Calculated properties

1. 2H-AlN, (0001) biaxial strain, ε = +2%: GW (G₀W₀@PBE) calculated minimum direct band gap 5.302 eV; vs experiment: unstrained AlN (wurtzite, P63mc): band gap = 6.0 eV (300 K)
2. calcite CaCO3 (space group R-3c), at 10 GPa: PBE calculated minimum direct band gap 5.261 eV
3. antifluorite Na₂S (space group Fm3̄m), +2% (001) biaxial strain, out-of-plane dimension fixed: LDA calculated minimum direct band gap 2.386 eV
4. Al₂InPAs₂ (space group I4̄m2), (001) biaxial strain, ε = +1.5%: GW (G₀W₀@PBE) calculated minimum direct band gap 1.933 eV
5. rock-salt LiCl, pressurized to 4 GPa: HSE03 calculated minimum direct band gap 8.300 eV; vs experiment: LiCl (NaCl structure, Fm-3m) at ambient pressure: band gap = 9.4 eV
6. orthorhombic SiS₂ (space group Ibam), +3.6% [100] uniaxial strain: PBE+D3(BJ) calculated minimum direct band gap 2.896 eV
7. Na3As-type Na₃Sb, +2% (0001) biaxial strain, out-of-plane dimension fixed: PBE0@PBE calculated minimum direct band gap 1.508 eV; vs experiment: unstrained Na3Sb (α, P63/mmc): band gap = 1.1 eV
8. cubic BaF2 (space group Fm-3m), -1.5% uniaxial strain along [110]: HSE06@PBE calculated minimum direct band gap 8.998 eV; vs experiment: unstrained BaF2 (Fm-3m): smallest direct gap = 11.0 eV (far-UV reflectance)
9. ordered AlP₀.₂₅As₀.₇₅ (space group I4̄2m): HSE06@PBE calculated minimum direct band gap 2.117 eV
10. ordered Sn₀.₅Ge₀.₂₅Si₀.₂₅ (space group P4̄m2): B3PW91 calculated minimum direct band gap 1.003 eV
11. rock-salt LiF: PBE calculated minimum direct band gap 9.228 eV; vs experiment: band gap = 13.6 eV (NaCl structure)
12. antifluorite Na₂Te, (001) biaxial strain, ε = -2.4%: GLLB-SC calculated minimum direct band gap 4.566 eV